DFT results

Crystal & Symmetry & System & Functional & Result & experimental value \\
\hline
titanium(IV) oxide & #152 & at the lattice parameters of SnO2 & LDA & harmonic mean of the directional hole effective masses 1.764 m_e & unstrained TiO2 (anatase, I41/amd): hole mass = 0.8 m_e \\
epsilon-zirconium(II) hydride & #139 & - & PBEsol & cell length a 3.513 Å; lattice constant c 4.342 Å; mass density 5.778 g/cm³; mean nearest-neighbor separation 2.065 Å & a = 3.506, c = 4.455 Å (diffraction), density = 5.6 g/cm³ (298 K) \\